First-principles data

Task: estimate the HSE12s result for LiO8 [C2, No. 5] (remark: doubtful: it relaxed to a cell whose proportions differ from the given one's by over 8%).
Answer: calculated E_gap 0.0 eV

Task: estimate the B3LYP result for Ba6Se3TeS2 [C2/m, No. 12] (biaxially strained by -1% in the (001) plane).
Answer: calculated E_gap 3.1 eV

Q: What does QSGW give for KLiSe [P-6m2, No. 187]?
A: The calculated E_gap is 4.5 eV.

Task: estimate the PBEsol result for Sc6Ni2PdZn3 [Cmmm].
Answer: calculated E_gap 0.0 eV

Task: estimate the HSE06 result for Cd2ZnS3 [Cmc2_1, No. 36].
Answer: calculated E_gap 2.5 eV

Task: estimate the HSE06 result for GeSi3 [I-42d].
Answer: calculated E_gap 1.1 eV

Task: estimate the HSEsol result for TaP2 [Immm, No. 71].
Answer: calculated E_gap 0.0 eV

Q: What does r²SCAN-L give for Rh3Pt3Au2Zn4 [I4/mmm, No. 139] (uniaxially strained by -1.6% along [001])?
A: The calculated E_gap is 0.0 eV.

Q: What does HISS give for CuAl3As2Te2 [P-4m2, No. 115]?
A: The calculated E_gap is 1.9 eV.

Task: estimate the HISS result for In6P3As2Sb [P-4m2].
Answer: calculated E_gap 0.9 eV

Q: What does mBJ give for TiSi4C5 [I-4, No. 82]?
A: The calculated E_gap is 2.7 eV.

In the lab, unstrained BeSe (adamantine, F-43m) shows a band gap of 4.3 eV (300 K).
Task: estimate the PBEsol0 result for BeSe [P4_2/mnm, No. 136] (uniaxially strained by -2% along [001]).
Answer: calculated E_gap 4.2 eV

Task: estimate the LDA result for Ti2NbIn [Fm-3m, No. 225].
Answer: calculated E_gap 0.0 eV

Task: estimate the BEEF-vdW result for SnSbSe [Pmn21].
Answer: calculated E_gap 0.0 eV

Q: What does HSE06 give for Ga2Al2P3Sb [R3m] (+4.5% shear strain between [0001] and [1-100])?
A: The calculated E_gap is 0.9 eV.

Q: What does r²SCAN+SOC give for Rh2CuSi [Immm, No. 71]?
A: The calculated E_gap is 0.0 eV.

Task: estimate the HSE06 result for Nb2Ni3Co [R-3m, No. 166] (external pressure of 7.5 GPa).
Answer: calculated E_gap 0.0 eV

Q: What does HSE06 give for Zr4AlSiN2 [P-6m2]?
A: The calculated E_gap is 0.0 eV.

Task: estimate the HSE06 result for NiPtSn2 [P-3m1, No. 164].
Answer: calculated E_gap 0.0 eV

Task: estimate the HISS+SOC result for Sr2ZnPbTe4 [P2/m, No. 10].
Answer: calculated E_gap 1.1 eV

Task: estimate the HSE06+D3(BJ) result for SbAsOS2 [Cmc2_1, No. 36].
Answer: calculated E_gap 1.6 eV

Task: estimate the AM05 result for Ti2CrN [P-3m1, No. 164].
Answer: calculated E_gap 0.0 eV

Q: What does HSE06 give for NaBa2AgBr6 [R3] (at 2 GPa)?
A: The calculated E_gap is 4.2 eV.

In the lab, Cd0.25Zn0.75O (alloy, P63mc) shows a band gap of 2.46 eV (film, near-band-edge luminescence).
Q: What does r2SCAN give for ordered Cd0.25Zn0.75O [R-3m, No. 166] (keeping the MgZn3O4 lattice)?
A: The calculated E_gap is 1.2 eV.